DFT results

With HSE06, we obtain for the (11-20) surface of Rb2LiRhBr6 (P-3m1) (10.9 Å film) a computed energy band gap of 2.78 eV. Calculations on Sc5ZrRh4 (P4/mmm) with LDA yield a computed energy band gap of 0.00 eV. Calculations on K2LiInAs2 (110) (Cmce) (4.9 Å film) with PBEsol+D3(BJ) yield a computed energy band gap of 0.66 eV. With r2SCAN+rVV10, we obtain for Mo8C3P (P422) a computed energy band gap of 0.00 eV. Calculations on Zr2Ni2Ag (100) (P4/mbm) (10.5 Å film) with HSE06 yield a computed energy band gap of 0.00 eV. With r²SCAN, we obtain for Au2Sb (0001) (P6_3/mmc) (17.1 Å film) a computed energy band gap of 0.00 eV. With MGGAC, we obtain for NbVGe2Sb2 (P4mm) a computed energy band gap of 0.00 eV. Calculations on the (11-20) surface of YCo2Zn (R3m) (8.0 Å film) with r²SCAN yield a computed energy band gap of 0.00 eV. With HISS, we obtain for ZrNi5Al4 (110) (P4/mmm) (8.2 Å film) a computed energy band gap of 0.00 eV. With r²SCAN, we obtain for VMn (Pm-3m) a computed energy band gap of 0.00 eV. Calculations on Bi2Te2Se (P2_1/m) with r²SCAN yield a computed energy band gap of 0.62 eV. In the lab, Bi2Te2Se (kawazulite, rhombohedral tetradymite-type, R-3m) shows a band gap of 0.3 eV (single crystal, 295 K, infrared reflectance with Kramers-Kronig analysis). With HSE06, we obtain for BaAu3Ge (100) (I4mm) (11.9 Å film) a computed energy band gap of 0.00 eV. With HSE06, we obtain for MgIn2 (010) (Cm) (5.0 Å film) a computed energy band gap of 0.00 eV. With SOGGA11, we obtain for Zr3S2TeSe3 (P1) a computed energy band gap of 0.37 eV. With HSEsol, we obtain for Hf3Zr6Ti3Fe2Se4 (P31m) a computed energy band gap of 0.00 eV. With PBEsol, we obtain for CaSc4Ga5 (110) (P4/mmm) (7.1 Å film) a computed energy band gap of 0.00 eV. With HSE06, we obtain for Cs2PbSnGeTe4 (Cm) a computed energy band gap of 1.15 eV. With r²SCAN, we obtain for BaSnS3 (001) (Pnma) (14.5 Å film) a computed energy band gap of 1.30 eV. With AM05, we obtain for Ti2MnRh2AuGa2 (P-4m2) a computed energy band gap of 0.00 eV. With evGW@r2SCAN, we obtain for MgTaVO6 (Cm) a computed energy band gap of 5.54 eV. With MVS, we obtain for Cs2MgCl4 (100) (I4/mmm) (10.1 Å film) a computed energy band gap of 5.58 eV. Calculations on CaRhSb2 (R3m) with HSE06 yield a computed energy band gap of 0.00 eV. With HSE06, we obtain for Ba2Mn2CoNiP4 (C222) a computed energy band gap of 0.00 eV. Calculations on Co2VGe2 (I4/mmm) with HISS yield a computed energy band gap of 0.00 eV. With HSE06, we obtain for SnPb4HgSe6 (C2) a computed energy band gap of 0.45 eV. With HSE06+D3(BJ), we obtain for a sheet of TiV2Se6 (C2/m) (1 layer) a computed energy band gap of 0.00 eV. Calculations on ZnIr2Sn2 (0001) (P-3m1) (11.0 Å film) with r²SCAN yield a computed energy band gap of 0.00 eV. With HSE06, we obtain for Sb3As5Te6 (Pm) a computed energy band gap of 0.00 eV. Calculations on Ra2Sn (111) (Fm-3m) (9.8 Å film) with SCAN+rVV10 (remark: doubtful: the gap is so narrow that the bands may be crossed or inverted) yield a computed energy band gap of 0.10 eV. With HISS, we obtain for Y3Pd2Ga (P4/mmm) a computed energy band gap of 0.00 eV. With HSE06, we obtain for Y6CoBr10 (P-1) a computed energy band gap of 0.69 eV. Calculations on CrTiHfN3 (11-20) (P3m1) (4.6 Å film) with PBEsol (remark: not the ground state) yield a computed energy band gap of 0.00 eV.